First-principles data

In₃Ga₂P₅ (R3m, rhombohedral), uniaxial [11-20] strain of -0.75%
functional: PET-OMat-S (machine-learned potential)
volume: 24.1 Å³ per atom

Ni2In-type FeNiGe, (11-20) in-plane biaxial strain of +2.4%
functional: DFT-PBE
volume: 12.5 Å³ per atom

HfSn₃O₈ (I-42m, tetragonal), at p = 2.5 GPa
functional: DFT-PBEsol
volume: 11.2 Å³ per atom

SrAg₂Si₂ (I4/mmm, tetragonal)
functional: DFT (LDA)
volume: 19.0 Å³ per atom
lab value: volume 20.11 Å³/atom (diffraction)

lutetium tantalate (P-4m2, tetragonal), at p = 4 GPa
functional: PET-OMat-S (machine-learned potential)
volume: 11.0 Å³ per atom
lab value: LuTaO4 (P2/c) at ambient pressure: volume 11.92 Å³/atom (diffraction)

Ba₂ZrTe₄ (I4/mmm, tetragonal), (001) in-plane biaxial strain of -2.4%
functional: PET-OMat-S (machine-learned potential)
volume: 38.3 Å³ per atom

CoPd (Pm-3m, cubic)
functional: CHGNet 0.3.0 (machine-learned potential)
volume: 13.3 Å³ per atom

lutetium niobate (P-4m2, tetragonal), at p = 10 GPa
functional: DFT-PBEsol
volume: 10.5 Å³ per atom